{"compound": "trigonal magnesium orthogermanate", "space_group": "P-3m1", "method": "rigid-ion Morse (force field)", "G_Hill [GPa]": 47.98, "Hill-averaged Young's modulus [GPa]": 125.4, "c11 [GPa]": 146.3, "c12 [GPa]": 79.89, "c13 [GPa]": 62.09, "c33 [GPa]": 308.1, "experiment": "Mg2GeO4 (spinel, Fd-3m): shear modulus 110 GPa (single crystal, 298 K)"}
{"compound": "Be3HgS4", "space_group": "P-43m", "method": "PBE0", "Poisson's ratio (Hill)": 0.287, "longitudinal sound velocity vl (polycrystalline) [km/s]": 5.746, "polycrystalline shear wave velocity [km/s]": 3.139, "Debye temperature (elastic) [K]": 406.1}
{"compound": "trigonal BAl2P2As", "space_group": "P3m1", "method": "DFT (PBEsol)", "polycrystalline shear wave velocity [km/s]": 4.201, "Debye temperature (elastic) [K]": 528.6}
{"compound": "orthorhombic NiCu5", "space_group": "Cmmm", "method": "DFT (PBEsol)", "average volume per atom [Å³/atom]": 11.1}
{"compound": "TiMoCo4Ag2", "space_group": "P-4m2", "method": "HSE06 hybrid DFT", "average volume per atom [Å³/atom]": 12.8}
{"compound": "tetragonal cesium monouranate", "space_group": "I4/mmm", "method": "optB88-vdW", "average volume per atom [Å³/atom]": 20.6}
{"compound": "rhombohedral Nb3Mo3PbGe", "space_group": "R3", "system": "+1% uniaxial strain along [0001]", "method": "DFT (PBEsol)", "N(E) within ~0.2 eV of EF [states/eV per atom]": 0.442, "strain energy [meV atom⁻¹]": 1.154, "uniaxial stress (+ tensile, − compressive) [GPa]": 2.170}
{"compound": "trigonal Sr3Mg2Li2As4", "space_group": "P-3m1", "method": "r2SCAN meta-GGA", "formation enthalpy [eV per atom]": -1.20}
{"compound": "monoclinic Co3Ag3Cu", "space_group": "Cm", "method": "HISS", "N(E) within ~0.2 eV of EF [states/eV per atom]": 0.221, "spin polarization around the Fermi energy [%]": -14.74, "maximum spin magnetic moment on a single atom [μB]": 2.365}
{"compound": "CdTeO4", "space_group": "Pmn21", "method": "DFT-LDA", "remark": "doubtful: it includes the strain energy of another functional's geometry", "formation enthalpy [eV per atom]": -1.14}
{"compound": "La2Ir3CuGa4", "space_group": "P-4m2", "method": "HSE06 hybrid DFT", "computed Eg [eV]": 0.00}
{"compound": "cubic Rb3MnH6", "space_group": "Fm-3m", "method": "BLYP", "net magnetic moment μ [Bohr magnetons per atom]": 0.20}
{"compound": "ZrTiSnS6", "space_group": "R-3", "system": "R-3 order with 100% unlike pairs", "method": "DFT-LDA", "me* [m0]": 0.71}
{"compound": "monoclinic europium dicarbide", "space_group": "C2/c", "method": "r2SCAN meta-GGA", "K0 [GPa]": 52}
{"compound": "Te2O2SeS", "space_group": "Pm", "system": "+1% biaxial strain in the (001) plane", "method": "CAM-B3LYP", "computed smallest direct gap [eV]": 4.898, "median photon energy of the optical transitions [eV]": 7.636}
{"compound": "cubic RbReF6", "space_group": "Fm-3m", "method": "SCAN+rVV10", "spin polarization around the Fermi energy [%]": 100, "maximum spin magnetic moment on a single atom [μB]": 1.624}
{"compound": "TiMnO4", "space_group": "P21/c", "system": "+2% biaxial strain in the (001) plane", "method": "r2SCAN meta-GGA", "direction-averaged hole mass mh (harmonic mean) [m0]": 2.440, "maximum spin magnetic moment on a single atom [μB]": 2.762, "strain energy [meV atom⁻¹]": 9.661, "avg. in-plane stress (+ = tension) [GPa]": 8.031}
{"compound": "tetragonal NaBaAgSnS4", "space_group": "I-4", "method": "DFT (PBEsol)", "K0 [GPa]": 40}
{"compound": "rhombohedral TiRhCoPb", "space_group": "R3m", "method": "DFT (PBEsol)", "average volume per atom [Å³/atom]": 15.3}
{"compound": "monoclinic ferric iodide", "space_group": "C2/m", "method": "optB86b-vdW", "net magnetic moment μ [Bohr magnetons per atom]": 1.14}
{"compound": "rhombohedral RbBiS2", "space_group": "R3m", "method": "HSE06 hybrid DFT", "computed smallest direct gap [eV]": 2.411}
{"compound": "monoclinic Mg2Pd2TeSeO12", "space_group": "C2", "method": "MACE-MPA-0 (machine-learned potential)", "formation enthalpy [eV per atom]": -1.26}
{"compound": "hexagonal YRu3B2", "space_group": "P6/mmm", "method": "DFT (PBEsol)", "average volume per atom [Å³/atom]": 12.9, "experiment": "volume 13.13 Å³/atom (diffraction)"}
{"compound": "tetragonal Ti4CoRh", "space_group": "P4/mmm", "method": "r2SCAN meta-GGA", "formation enthalpy [eV per atom]": -0.45}